DFT results

According to HSEsol, Tl₃Ga₅C₆ (Pm) has a calculated band gap of 0.00 eV.

According to MS1, ordered InAs₀.₅Sb₀.₅ (Ima2) has a calculated band gap of 0.00 eV. As measured, InAs0.5Sb0.5 (alloy, zinc blende, F-43m) has a band gap of 0.11 eV (film, 5 K, magneto-infrared transmission).

According to HSE06, CsRbOsO₄ (I4̄) (I4̄ atomic arrangement with 78% mixed pairs) has a calculated band gap of 2.40 eV.

At the GW (G0W0 from r2SCAN) level, BaAg₂GeSSe₃ (P1) shows a calculated band gap of 1.30 eV.

At the GFN1-xTB (tight binding) level, 3R-MoSe₂ (R3m) (under uniaxial strain of -2% in the [0001] direction) (remark: doubtful: it relaxed to a cell whose proportions differ from the given one's by over 8%) shows a calculated band gap of 0.93 eV. Experimentally, MoSe2 (3-layer polytype, R3m) has an optical gap of 1.51 eV (nanostructure, 2 layers, photoluminescence).

According to PBEsol+U+SOC, Eu₂ZnH₆ (P3̄m1) has a calculated band gap of 0.00 eV.

According to PBEsol, NaSrLaBr₆ (P3) has a calculated band gap of 3.30 eV.

According to r2SCAN, Na₅HF₄ (C2/m) has a calculated band gap of 5.08 eV.

At the r2SCAN level, IrCu₁₂Ga₃ (P4/mmm) shows a calculated band gap of 0.00 eV.

At the r2SCAN level, Tl₂PBi (I4̄2d) (shear strain of +3% between the [001] and [110] directions) shows a calculated band gap of 0.00 eV.

At the M05 level, TlAsP₂S₆ (P2₁) shows a calculated band gap of 3.92 eV.

At the PBEsol+DMFT level, TiCo₄Pt₃ (I4/mmm) (pressure: 9 GPa) shows a calculated band gap of 0.00 eV.

At the r2SCAN+rVV10 level, Ta₅Cr₄Mo (P4/mmm) (lattice parameters set to Ta₅W₄Mo values) shows a calculated band gap of 0.00 eV.

According to SOGGA11-X, AgAuSiSSe2 (P21) (remark: doubtful: the cells may differ in a second way, such as a distortion that only some of them made, so their differences needn't come from the stated change) has a calculated band gap of 4.34 eV.

At the HSE06 level, LaRuIrAsP (C222) shows a calculated band gap of 0.00 eV.

According to HSE12s, ZrTaVMoS₈ (Pmm2) has a calculated band gap of 0.00 eV.

At the M06-HF level, AgC₂N₃ (Pnma) (pressure: 2 GPa) shows a calculated band gap of 10.40 eV.

According to PBEsol, NaAgGaAlO₄ (C2) has a calculated band gap of 0.97 eV.

At the v2-sregTM level, YNbN₂ (P6₃/mmc) shows a calculated band gap of 0.00 eV.

According to PBEsol, VNbFe4 (F-43m) (on the lattice of VReFe4) (remark: doubtful) has a calculated band gap of 0.00 eV.

According to PBEsol, Ti₄PtAl₅ (P4/mmm) has a calculated band gap of 0.00 eV.

At the PBEsol level, Hf₅NbCo₄ (P4/mmm) shows a calculated band gap of 0.00 eV.

According to r2SCAN, CrPt₆Au (P4/mmm) (opposite spins on successive (110) layers) has a calculated band gap of 0.00 eV.

According to HSE06, Pt₄Cu₃Al (I4/mmm) has a calculated band gap of 0.00 eV.

According to r2SCAN, H-phase Ti₂AlC (biaxially strained by +4.5% in the (101̄0) plane, cell otherwise fixed) has a calculated band gap of 0.00 eV. In the lab, unstrained Ti2AlC (MAX phase, P63/mmc) shows a band gap of 0 eV (a metal, no gap).

According to PBEsol+DMFT, Ru₃Co₃Ni (I4mm) has a calculated band gap of 0.00 eV.

At the MGGAC level, Sr₂GeO₂Te₂ (C2/m) (pressure: 1.5 GPa) shows a calculated band gap of 1.32 eV.

According to BEEF-vdW, RhCo₇ (Fm3̄m) has a calculated band gap of 0.00 eV.

At the M11 level, Cs₂AuBi (Cmcm) shows a calculated band gap of 5.04 eV.

At the PBEsol+DMFT level, Ba₂Mn₂O₅ (P4/mmm) (remark: not the ground state) shows a calculated band gap of 0.00 eV.

According to B3LYP, C₄H₅NO₄S (P1̄) (+3% biaxial strain parallel to (001)) has a calculated band gap of 5.37 eV.

According to HSE06+D3, Kr (Fm3̄m) (pressure: 3 GPa) has a calculated band gap of 8.94 eV. Measurements on Kr (solid) at ambient pressure find a band gap of 11.6 eV (between occupied and unoccupied single-particle bands).